Simulation summary

GeSiN2O in Cm, -3% uniaxial strain parallel to [100] by DFT (PBE) → unit cell dimension a 5.502 Å, lattice parameter b 9.245 Å, lattice parameter c 5.040 Å, mass density 3.750 g/cm³, mean nearest-neighbour (NN) spacing 1.719 Å, minimum first-shell coordination distance d_min of O 1.645 Å
ordered Si0.5Ge0.2Sn0.3 in R3m, -4.5% (0001) biaxial strain by DFT (PBE) → computed band-gap energy 0.00 eV
AlTaO4 in I41/a by HSE06@PBE → computed band-gap energy 5.53 eV
Ba2ZrSnO6 in P4/mmm by WC → hole conductivity effective mass (directional harmonic mean) 1.374 m₀
TiVCSi in R3m by MACE-MPA-0 (machine-learned potential) → E_form -0.60 eV/atom
ordered InSe0.75S0.25 in P3m1 by PBE+D3(BJ) → electron band mass 0.09 m₀
ordered Sn0.5Si0.5O2 in C2, under 2 GPa by HSE06 hybrid DFT → computed smallest valence-to-conduction band gap at the same k-point 4.818 eV
FePtNi2 in P2/m, +0.75% biaxial strain in the (010) plane by DFT (PBEsol) → total magnetic moment per atom 1.16 μ_B/atom
TlGeN2 in P63/mmc by DFT (PBEsol) → unit cell dimension a 3.583 Å, lattice parameter c 11.79 Å, mass density 7.731 g/cm³, mean nearest-neighbour (NN) spacing 1.908 Å, minimum first-shell coordination distance d_min of Tl 2.392 Å, longest center-to-vertex distance in the Tl coordination polyhedron 2.392 Å
hcp lanthanum, +0.8% (0001) biaxial strain by PET-OMat-S (machine-learned potential) → volume per atom 38.0 Å^3/atom [experimental value: unstrained La (Fm-3m): volume = 37.30 Å³/atom (diffraction)]
LaTiAl4 in P6/mmm, +4.5% [11-20] uniaxial strain, lateral dimensions fixed by DFT (PBEsol) (remark: without LO-TO splitting) → highest Γ-point phonon frequency 351 cm^-1
zinc-blende CdS in F-43m, -1% biaxial strain in the (001) plane by r²SCAN+D3(BJ) → computed smallest valence-to-conduction band gap at the same k-point 1.530 eV [experimental value: unstrained CdS (sphalerite, F-43m): band gap = 2.42 eV (298 K)]